Na3PO2S2 (Pbca): theory against experiment

Volume: calculated: r²SCAN 17.97 Å³/atom | experiment: 18.17 Å³/atom (diffraction)